We ran rVV10 on C3H2F6O4S2 in P21, No. 4 (under 2 GPa) and found that its cell volume per atom is 11.1 Å³/atom. In the lab, C3H2F6O4S2 (P21) at ambient pressure shows a volume of 13.13 Å³/atom (294 K, diffraction).
We ran r2SCAN+rVV10 on Y3PdZn2 in P4/mmm (+2.4% uniaxial strain along [001]) and found that its DOS near EF (about ±0.2 eV) is 0.652 states/eV per atom.
We ran GGA-PBEsol on Cu3Fe in Cmcm, No. 63 and found that its DOS near EF (about ±0.4 eV) is 0.891 states/eV per atom and its highest spin magnetic moment among all atomic sites is 2.710 Bohr magnetons.
We ran PET-OMat-S (machine-learned potential) on HgPb2S2Te in I-4m2, No. 119 and found that its E_f is -0.22 eV/atom.
When Al4PtGdGe2 in R-3m, No. 166 is calculated with HSE, the magnetization M is 0.89 Bohr magnetons per atom.
When TiNiSi-type CoMnSi (+3% biaxial (001) strain at constant perpendicular cell length) is calculated with optB88-vdW, the computed band gap is 0.00 eV.
When NS2 in P42nm, No. 102 (under 8 GPa) is calculated with rev-vdW-DF2, the computed minimum vertical band gap is 0.841 eV.
When Ni4Pt2Mn in C2/m, No. 12 is calculated with r²SCAN, the cell volume per atom is 12.6 Å³/atom.
We ran r²SCAN on NiAu3Nb in C2/c, No. 15 and found that its DOS near EF (about ±0.2 eV) is 0.482 states/eV per atom.
We ran GGA-PBEsol on CrRbSe2 in C2/c, No. 15 and found that its E_f is -0.70 eV/atom.
We ran rVV10 on C8H6N2O2Se4 in P-1, No. 2 and found that its lowest zone-center optical phonon frequency (negative if imaginary) is 31.81 cm-1.
When urea (CH4N2O) in P-421m, No. 113 (under 4 GPa) is calculated with r2SCAN+D3(BJ), the electron band mass is 0.75 mₑ.
When TaHfCrC3 in Imm2, No. 44 is calculated with SevenNet-0 (machine-learned potential), the E_f is -0.45 eV/atom.
When Mo3Ta2V2 in C2/m, No. 12 is calculated with SCAN+rVV10 (remark: doubtful: the cell isn't fully relaxed), the cell volume per atom is 15.4 Å³/atom.
When V2TiHfGe2 in Cmcm, No. 63 is calculated with r²SCAN, the DOS near EF (about ±0.4 eV) is 0.563 states/eV per atom and the relative energy E_rel (reference: I4mm ordering) is 2.645 meV per atom.
We ran r2SCAN+D3(BJ) on C2H8ClN in C2/m, No. 12 and found that its electron band mass is 1.04 mₑ.
When Zr3Sc3Rh4In6 in Amm2 (at 8 GPa) is calculated with SCAN+rVV10, the cell volume per atom is 18.4 Å³/atom.
When BiSbSeTe2 in C2, No. 5 (under 3 GPa) is calculated with GGA-PBEsol (remark: doubtful: the k-mesh, or the interpolation on it, may be too coarse), the longest Te bond length in the first coordination shell is 3.043 angstrom and the volume strain εV is -9.939 %.
When SnGeO3 in P21/m, No. 11 is calculated with LDA (remark: doubtful: it includes the strain energy of another functional's geometry), the E_f is -1.65 eV/atom.
We ran GGA-PBEsol on MgGeZn2O4 in I-42m, No. 121 (remark: doubtful) and found that its harmonic average of the effective mass of holes over crystal directions is 1.503 mₑ.
We ran GGA-PBEsol on MgLaPO in R-3m, No. 166 and found that its density ρ is 4.511 g/cc, its nearest-neighbor distance averaged over all atoms is 2.433 angstrom, its lattice constant a is 4.131 angstrom, its unit cell dimension c is 31.42 angstrom and its ⟨d⟩ from the La site to its 4 NNs is 2.432 angstrom.
We ran GGA-PBEsol on Co4TaSi5 in P4/mmm, No. 123 (at the lattice parameters of TaCo4Al5) and found that its magnetization M is 0.16 Bohr magnetons per atom.
When CdPtSr2 in R3m, No. 160 is calculated with rMS-RPBEl, the DOS near EF (about ±0.2 eV) is 0.603 states/eV per atom.
When CaSe (calcium monoselenide) in P63/mmc, No. 194 is calculated with HSE, the computed band gap is 3.24 eV. Experimentally, CaSe (NaCl type, Fm-3m) has a band gap of 3.85 eV (single crystal, 2 K, indirect, X conduction band to Gamma valence band).